DFT results

compound	symmetry	theory	remark	calculated E$_{g}$ [eV]	experimental value
monoclinic CaLaAgFeO$_{6}$	Pc, No. 7	HSE06	-	1.63	-
rhombohedral Cu$_{2}$ZnSi	R$\bar{3}$m, No. 166	HSE06	-	0.00	-
RbAgAu2S2	C2/m	HSE06	-	2.20	-
tetragonal BaCu$_{2}$InSe$_{4}$	I$\bar{4}$2m, No. 121	r2SCAN+rVV10	-	0.00	-
orthorhombic ordered Cs$_{0.2}$K$_{0.8}$Br	Immm, No. 71	HSE06	-	5.56	-
monoclinic BiTaF$_{8}$	P2$_{1}$/m, No. 11	GW (G0W0@r2SCAN)	-	8.26	-
YRhPdSi2	I-4m2	HSE06	-	0.00	-
double perovskite Ba2ScTaO6	Fm-3m	GW (G0W0@r2SCAN)	-	5.21	band gap = 4.66 eV (powder, diffuse reflectance)
Pr2US5	No. 62	HSE06	4f levels left out	1.54	-
HfTiZn4	F-43m	r²SCAN	-	0.00	-
NaHfO(AsO4)	C2/c	HSE06	-	5.01	-
orthorhombic Ni$_{2}$RhPt$_{3}$	Cmmm, No. 65	r²SCAN	-	0.00	-
monoclinic C$_{2}$H$_{8}$N$_{5}$O$_{3}$P	P2$_{1}$/c, No. 14	HSE06	-	5.42	-
ScPt2Ag	P4/mmm	r²SCAN	-	0.00	-
PaVI6	P-31m	HSE06	-	2.43	-
orthorhombic Ac$_{2}$UO$_{6}$	Immm, No. 71	HSE06	-	3.11	-
tetragonal La$_{2}$Ni$_{4}$InAs$_{3}$	P$\bar{4}$m2, No. 115	HSE06	-	0.00	-
LaTaAsO	P4/nmm	HSE06	-	0.00	-
monoclinic MgV$_{3}$O$_{8}$	Cm, No. 8	HSE06	-	1.80	-
NaIn4F12	I4/mmm	r²SCAN	-	0.00	-
rhombohedral Sm$_{2}$Co$_{5}$Ga$_{2}$	R$\bar{3}$m, No. 166	r²SCAN	4f levels left out	0.00	-
Cs2Ag2TiS4	P42/mcm	HSE06	-	2.39	optical gap = 2.44 eV (at an unstated temperature, from optical measurements)
Li2CeSnCl8	P-1	HSE06	-	1.31	-
tetragonal SrZn$_{2}$SnSi	I4mm, No. 107	r²SCAN	-	0.00	-
CaPb2Sn3Se6	C2/m	r2SCAN+rVV10	-	0.55	-
monoclinic Hf$_{2}$CuAl$_{3}$	Cm, No. 8	r²SCAN	-	0.00	-
monoclinic RbGeBr$_{2}$F	P2$_{1}$/m, No. 11	r2SCAN+rVV10	-	3.85	-
triclinic Tl$_{2}$Al$_{2}$O(PO$_{4}$)$_{2}$	P$\bar{1}$, No. 2	HSE06	-	5.06	-
monoclinic KLi$_{2}$PaBr$_{8}$	C2/m, No. 12	HSE06	-	2.60	-
rhombohedral FeZr$_{3}$F$_{15}$	R$\bar{3}$c, No. 167	r2SCAN+U	-	4.17	-
orthorhombic Na$_{2}$PdS$_{2}$	Immm, No. 71	r²SCAN	-	0.76	-
WMo	Cm	r²SCAN	-	0.00	-